Simulation summary

In the lab, SnO2 (P42/mnm) shows a shear modulus of 101.7 GPa, a Young's modulus of 236 GPa (298 K), a C11 of 261.7 GPa (single crystal), a C12 of 177.2 GPa (cassiterite (rutile structure), 298 K), a C13 of 155.5 GPa (single crystal) and a C33 of 449.6 GPa (single crystal). According to DFT-LDA, rutile tin(IV) oxide (initially in the rutile phase) has a Hill-averaged shear modulus GH of 73.60 GPa, a Hill-averaged Young's modulus of 195.4 GPa, a second-order elastic constant C11 of 208.4 GPa, a second-order elastic constant C12 of 174.0 GPa, a second-order elastic constant C13 of 144.6 GPa and a second-order elastic constant C33 of 400.0 GPa. In the lab, SiO2 (P3121) shows a shear modulus of 44.1 GPa (single crystal, Hill average of measured single-crystal constants), a Young's modulus of 75.8 GPa (quartz, single crystal, whisker, 2-10 micron), a C11 of 86.8 GPa (296 K, ultrasonic pulse-echo), a C12 of 6.99 GPa (alpha quartz, single crystal), a C13 of 12 GPa (α-quartz, single crystal, 293 K, ultrasonic) and a C33 of 104.98 GPa (α-quartz). According to CHGNet 0.3.0 (machine-learned potential), α-quartz silicon(IV) oxide has a Hill-averaged shear modulus GH of 37.78 GPa, a Hill-averaged Young's modulus of 88.57 GPa, a second-order elastic constant C11 of 89.59 GPa, a second-order elastic constant C12 of 8.59 GPa, a second-order elastic constant C13 of 29.61 GPa and a second-order elastic constant C33 of 94.43 GPa. At the SevenNet-l3i5 (machine-learned potential) level, CaHf₂O₅ (space group Cmcm) shows a Hill-averaged shear modulus GH of 54.50 GPa, a Hill-averaged Young's modulus of 145.4 GPa, a Voigt-Reuss-Hill Poisson ratio ν_VRH of 0.334, a polycrystalline P-wave velocity of 5.695 km s⁻¹, a polycrystalline transverse sound velocity of 2.846 km s⁻¹ and an elastic Debye temperature θD of 387.9 K. At the EAM (force field) level, Ni2Cu3Al2 (space group R3m) (remark: doubtful: it relaxed to a cell whose proportions differ from the given one's by over 8%) shows a Hill-averaged shear modulus GH of 25.74 GPa, a Hill-averaged Young's modulus of 68.98 GPa, a second-order elastic constant C11 of 115.2 GPa, a second-order elastic constant C12 of 52.59 GPa, a second-order elastic constant C13 of 41.89 GPa and a second-order elastic constant C33 of 145.1 GPa. At the GGA-PBE level, RuGe (space group Pm3̄m) (lattice fixed to that of RuSi) shows a Hill-averaged shear modulus GH of 118.7 GPa, a Hill-averaged Young's modulus of 318.6 GPa, a second-order elastic constant C11 of 572.1 GPa, a second-order elastic constant C12 of 218.5 GPa, a second-order elastic constant C44 of 90.43 GPa and a Voigt-Reuss-Hill Poisson ratio ν_VRH of 0.342. At the MACE-MPA-0 (machine-learned potential) level, Sr₂HfNbO₆ (space group Pmmm) shows a Hill-averaged shear modulus GH of 82.76 GPa, a Hill-averaged Young's modulus of 212.2 GPa, a Voigt-Reuss-Hill Poisson ratio ν_VRH of 0.282, a polycrystalline P-wave velocity of 6.490 km s⁻¹, a polycrystalline transverse sound velocity of 3.577 km s⁻¹ and an elastic Debye temperature θD of 493.3 K. According to PET-MAD-S 1.6 (machine-learned potential), GaAlSb₂ (space group P3m1) has a Hill-averaged shear modulus GH of 29.42 GPa, a Hill-averaged Young's modulus of 73.89 GPa, a second-order elastic constant C11 of 93.20 GPa, a second-order elastic constant C12 of 34.50 GPa, a second-order elastic constant C13 of 22.41 GPa and a second-order elastic constant C33 of 109.0 GPa. At the SevenNet-0 (machine-learned potential) level, K₂TiWO₆ (space group P4/mmm) shows a Hill-averaged shear modulus GH of 102.6 GPa, a Hill-averaged Young's modulus of 253.4 GPa, a second-order elastic constant C11 of 381.6 GPa, a second-order elastic constant C12 of 81.38 GPa, a second-order elastic constant C13 of 66.59 GPa and a second-order elastic constant C33 of 265.4 GPa. In experiments on Ge (Fd-3m), the shear modulus is 56.4 GPa (isotropic-solid value), the Young's modulus is 131.6 GPa (isotropic aggregate from single-crystal data), the C11 is 128.35 GPa (single crystal, 298 K), the C12 is 48.3 GPa (single crystal, 300 K) and the C44 is 66.66 GPa (single crystal, 298 K). According to r²SCAN, α-germanium has a Hill-averaged shear modulus GH of 54.10 GPa, a Hill-averaged Young's modulus of 129.4 GPa, a second-order elastic constant C11 of 125.3 GPa, a second-order elastic constant C12 of 43.86 GPa and a second-order elastic constant C44 of 65.41 GPa. At the SevenNet-0 (machine-learned potential) level, BiRuO₃ (space group R3c) (remark: doubtful: it relaxed to a cell whose proportions differ from the given one's by over 8%) shows a Hill-averaged shear modulus GH of 26.53 GPa, a Hill-averaged Young's modulus of 73.92 GPa, a second-order elastic constant C11 of 179.2 GPa, a second-order elastic constant C12 of 134.5 GPa, a second-order elastic constant C13 of 94.52 GPa and a second-order elastic constant C33 of 110.4 GPa. Experiment gives SiC (alpha, P63mc) a shear modulus of 192 GPa (293 K). Experiment gives SiC (phase not stated) a Young's modulus of 430 GPa, a Poisson's ratio of 0.19 (298 K), a longitudinal speed of sound of 12200 m/s (ceramic, ultrasonic pulse-echo), a transverse speed of sound of 7.6 km/s (macroscopically isotropic) and a Debye temperature of 1200 K (298 K). According to PET-OMat-S (machine-learned potential), SiC (carborundum) (space group C2/m) has a Hill-averaged shear modulus GH of 147.2 GPa, a Hill-averaged Young's modulus of 348.8 GPa, a Voigt-Reuss-Hill Poisson ratio ν_VRH of 0.185, a polycrystalline P-wave velocity of 11.19 km s⁻¹, a polycrystalline transverse sound velocity of 6.954 km s⁻¹ and an elastic Debye temperature θD of 1028 K. According to MACE-MPA-0 (machine-learned potential), CoMo2 (space group Fmmm) has a Hill-averaged shear modulus GH of 59.87 GPa, a Hill-averaged Young's modulus of 165.9 GPa, a Voigt-Reuss-Hill Poisson ratio ν_VRH of 0.385, a polycrystalline P-wave velocity of 5.673 km s⁻¹, a polycrystalline transverse sound velocity of 2.451 km s⁻¹ and an elastic Debye temperature θD of 342.6 K. At the MACE-MPA-0 (machine-learned potential) level, Ti2NbN3 (space group Cmcm) shows a Hill-averaged shear modulus GH of 130.4 GPa, a Hill-averaged Young's modulus of 336.6 GPa, an ω_max(Γ) of the simulation cell of 545.5 1/cm, an energy per atom referenced to the I4/mmm atomic arrangement of 2.033 meV per atom, a Voigt-Reuss-Hill Poisson ratio ν_VRH of 0.290 and a polycrystalline P-wave velocity of 8.315 km s⁻¹. According to PET-OMat-S (machine-learned potential), ZrTiN₂ (space group P4/mmm) has a Hill-averaged shear modulus GH of 134.9 GPa, a Hill-averaged Young's modulus of 343.9 GPa, a second-order elastic constant C11 of 426.4 GPa, a second-order elastic constant C12 of 202.1 GPa, a second-order elastic constant C13 of 133.4 GPa and a second-order elastic constant C33 of 503.7 GPa. At the PBE+D3(BJ) level, B₂AsSb (space group P4̄m2) shows a Hill-averaged shear modulus GH of 104.6 GPa, a Hill-averaged Young's modulus of 241.2 GPa, a second-order elastic constant C11 of 267.5 GPa, a second-order elastic constant C12 of 16.47 GPa and a second-order elastic constant C13 of 61.86 GPa. At the PET-OMAD-S (machine-learned potential) level, Ta₃Mo₃ZnGe (space group R3) shows a Hill-averaged shear modulus GH of 93.13 GPa, a Hill-averaged Young's modulus of 242.5 GPa, a second-order elastic constant C11 of 323.8 GPa, a second-order elastic constant C12 of 138.7 GPa, a second-order elastic constant C13 of 150.7 GPa and a second-order elastic constant C33 of 309.9 GPa. According to GGA-PBE, AlSc₂N₃ (space group P3̄m1) has a Hill-averaged shear modulus GH of 144.8 GPa, a Hill-averaged Young's modulus of 353.7 GPa, a second-order elastic constant C11 of 427.1 GPa, a second-order elastic constant C12 of 120.6 GPa and a second-order elastic constant C13 of 87.07 GPa. At the PET-MAD-S 1.6 (machine-learned potential) level, Ag₆ZnSn (space group Pmm2) shows a Hill-averaged shear modulus GH of 22.96 GPa, a Hill-averaged Young's modulus of 62.83 GPa, a Voigt-Reuss-Hill Poisson ratio ν_VRH of 0.368, a polycrystalline P-wave velocity of 3.357 km s⁻¹, a polycrystalline transverse sound velocity of 1.534 km s⁻¹ and an elastic Debye temperature θD of 197.6 K. At the MACE-MPA-0 (machine-learned potential) level, AgMnAsS3 (space group Cc) (remark: not the ground state) shows a Hill-averaged shear modulus GH of 11.36 GPa, a Hill-averaged Young's modulus of 30.81 GPa, a Voigt-Reuss-Hill Poisson ratio ν_VRH of 0.356, a polycrystalline P-wave velocity of 3.500 km s⁻¹, a polycrystalline transverse sound velocity of 1.656 km s⁻¹ and an elastic Debye temperature θD of 197.1 K. According to PET-OMAD-S (machine-learned potential), Hf3CN (space group R3m) has a Hill-averaged shear modulus GH of 102.9 GPa, a Hill-averaged Young's modulus of 258.5 GPa, a second-order elastic constant C11 of 346.9 GPa, a second-order elastic constant C12 of 82.70 GPa, a second-order elastic constant C13 of 100.2 GPa and a second-order elastic constant C33 of 329.4 GPa. According to SevenNet-l3i5 (machine-learned potential), Ag₃CuNi₂Sn₂ (space group P4̄m2) (remark: doubtful: it relaxed to a cell whose proportions differ from the given one's by over 8%) has a Hill-averaged shear modulus GH of 21.33 GPa, a Hill-averaged Young's modulus of 60.30 GPa, a second-order elastic constant C11 of 146.1 GPa, a second-order elastic constant C12 of 95.79 GPa, a second-order elastic constant C13 of 108.0 GPa and a second-order elastic constant C33 of 127.4 GPa. At the MACE-MPA-0 (machine-learned potential) level, HfZr₄O₁₀ (space group R3̄m) shows a Hill-averaged shear modulus GH of 85.82 GPa, a Hill-averaged Young's modulus of 229.4 GPa, a second-order elastic constant C11 of 345.8 GPa, a second-order elastic constant C12 of 148.5 GPa, a second-order elastic constant C13 of 206.4 GPa and a second-order elastic constant C33 of 290.7 GPa. At the MACE-MPA-0 (machine-learned potential) level, Ru₆PtNi (space group P6̄m2) shows a Hill-averaged shear modulus GH of 158.4 GPa, a Hill-averaged Young's modulus of 407.9 GPa, a second-order elastic constant C11 of 567.1 GPa, a second-order elastic constant C12 of 215.8 GPa, a second-order elastic constant C13 of 196.2 GPa and a second-order elastic constant C33 of 532.9 GPa. As measured, HgSe (F-43m) has a shear modulus of 14.8 GPa (isotropic average of measured elastic constants). At the r2SCAN+rVV10 level, wurtzite mercury(II) selenide (space group P6₃mc) shows a Hill-averaged shear modulus GH of 12.15 GPa, a Hill-averaged Young's modulus of 33.84 GPa, a second-order elastic constant C11 of 69.36 GPa, a second-order elastic constant C12 of 47.58 GPa, a second-order elastic constant C13 of 39.08 GPa and a second-order elastic constant C33 of 82.14 GPa. According to MACE-MPA-0 (machine-learned potential), rock-salt indium mononitride (lattice fixed to that of ScN) has a Hill-averaged shear modulus GH of 139.1 GPa, a Hill-averaged Young's modulus of 364.7 GPa, a second-order elastic constant C11 of 524.7 GPa, a second-order elastic constant C12 of 219.0 GPa, a second-order elastic constant C44 of 130.6 GPa and a Voigt-Reuss-Hill Poisson ratio ν_VRH of 0.311. At the MACE-MPA-0 (machine-learned potential) level, NbFeCo₃Cu₃ (space group P4̄m2) shows a Hill-averaged shear modulus GH of 67.95 GPa, a Hill-averaged Young's modulus of 180.5 GPa, a second-order elastic constant C11 of 224.4 GPa, a second-order elastic constant C12 of 159.2 GPa, a second-order elastic constant C13 of 144.9 GPa and a second-order elastic constant C33 of 228.7 GPa. At the MACE-MPA-0 (machine-learned potential) level, TiMoCo₃Al₃ (space group R3̄m) shows a Hill-averaged shear modulus GH of 60.11 GPa, a Hill-averaged Young's modulus of 158.5 GPa, a second-order elastic constant C11 of 249.9 GPa, a second-order elastic constant C12 of 90.97 GPa, a second-order elastic constant C13 of 86.87 GPa and a second-order elastic constant C33 of 284.0 GPa. At the GGA-PBE level, Ca₂Bi (space group I4/mmm) (remark: doubtful) shows a Hill-averaged shear modulus GH of 23.00 GPa, a Hill-averaged Young's modulus of 55.43 GPa, a second-order elastic constant C11 of 54.94 GPa, a second-order elastic constant C12 of 15.52 GPa, a second-order elastic constant C13 of 16.46 GPa and a second-order elastic constant C33 of 79.10 GPa. According to MACE-MPA-0+D3(BJ) (machine-learned potential), Hf₂S₃Se (space group P3m1) has a Hill-averaged shear modulus GH of 25.00 GPa, a Hill-averaged Young's modulus of 62.09 GPa, a second-order elastic constant C11 of 141.1 GPa, a second-order elastic constant C12 of 26.56 GPa, a second-order elastic constant C13 of 8.18 GPa and a second-order elastic constant C33 of 47.35 GPa. At the PET-OMat-S (machine-learned potential) level, RuCoNiSi6 (space group P3m1) shows a Hill-averaged shear modulus GH of 39.41 GPa, a Hill-averaged Young's modulus of 108.8 GPa, a second-order elastic constant C11 of 194.1 GPa, a second-order elastic constant C12 of 117.9 GPa, a second-order elastic constant C13 of 131.3 GPa and a second-order elastic constant C33 of 220.8 GPa. Experiment gives CdSe (P63mc) a shear modulus of 15 GPa (polycrystal, 298 K), a Young's modulus of 42.17 GPa (polycrystal, 295 K, from pulse-echo speeds of sound), a C11 of 74.1 GPa, a C12 of 45.2 GPa and a C13 of 39.3 GPa (hexagonal, single crystal, constant electric field). According to GGA-PBE, wurtzite CdSe (space group P63mc) has a Hill-averaged shear modulus GH of 14.62 GPa, a Hill-averaged Young's modulus of 39.58 GPa, a second-order elastic constant C11 of 65.84 GPa, a second-order elastic constant C12 of 37.84 GPa and a second-order elastic constant C13 of 31.22 GPa. According to r²SCAN, Cu₂GaInO₄ (space group P3̄m1) has a Hill-averaged shear modulus GH of 46.72 GPa, a Hill-averaged Young's modulus of 127.2 GPa, a second-order elastic constant C11 of 200.8 GPa, a second-order elastic constant C12 of 92.09 GPa and a second-order elastic constant C13 of 111.2 GPa.